{"formula": "Ag2CdGeSe4", "sg": "Fmm2", "xc": "GGA-PBEsol", "energy relative to the I-4 ordering [meV atom⁻¹]": 8.104}
{"formula": "GeSi4C", "sg": "Imm2", "xc": "GFN1-xTB (tight binding)", "remark": "without LO-TO splitting", "highest Γ-point phonon frequency [cm⁻¹]": 502}
{"formula": "Ta2NbSi6", "sg": "C222", "case": "+6.75% shear strain between [100] and [001]", "xc": "rSCAN", "average DOS within approximately ±0.2 eV of the Fermi level [states/eV per atom]": 0.362}
{"formula": "Cr2Fe2Ni", "sg": "Fmm2", "xc": "GGA-PBE", "volume per atom [Å^3/atom]": 11}
{"formula": "gadolinium monosulfide", "sg": "Fm-3m", "case": "+3% biaxial strain in the (11-20) plane", "xc": "r²SCAN", "largest local magnetic moment (spin contribution) [μ_B]": 6.828}
{"formula": "BaPd5", "sg": "P6/mmm", "xc": "MACE-MPA-0 (machine-learned potential)", "B0 [GPa]": 85}
{"formula": "Li2HfMoO6", "sg": "R3", "case": "-0.8% biaxial strain in the (0001) plane", "xc": "GGA-PBEsol", "computed min. direct gap [eV]": 3.150}
{"formula": "ZrSi3C2Ge2", "sg": "Cm", "xc": "GGA-PBE", "computed energy band gap [eV]": 0.0}
{"formula": "Sr2RuTaO6", "sg": "P4/mmm", "xc": "MACE-MPA-0 (machine-learned potential)", "arithmetic mean of the Voigt and Reuss shear moduli [GPa]": 65.84, "Young's modulus (Voigt–Reuss–Hill average) [GPa]": 173.6, "c11 [GPa]": 285.0, "c12 [GPa]": 108.8, "c13 [GPa]": 106.9, "c33 [GPa]": 226.6}
{"formula": "Cd3MnTe4", "sg": "Pmm2", "case": "+1.5% biaxial strain in the (001) plane", "xc": "r2SCAN+rVV10", "magnetization M [μ_B/atom]": 0.0}
{"formula": "silver plumbite", "sg": "C2/c", "case": "-3% uniaxial strain along [100]", "xc": "GGA-PBE", "length of lattice vector a [Å]": 8.534, "lattice parameter b [Å]": 9.199, "c-axis lattice parameter [Å]": 6.175, "density [g/cm3]": 8.155, "average distance from each atom to its closest neighbor [Å]": 2.135, "d_min(Pb–first shell) [Å]": 2.272, "measured": "Ag2PbO2 (C2/c): b = 8.704 Å (crystal structure refinement, on the paper's own axes)"}
{"formula": "Re4SSeTe6", "sg": "P3m1", "xc": "rev-vdW-DF2", "remark": "doubtful", "magnetization M [μ_B/atom]": 0.1}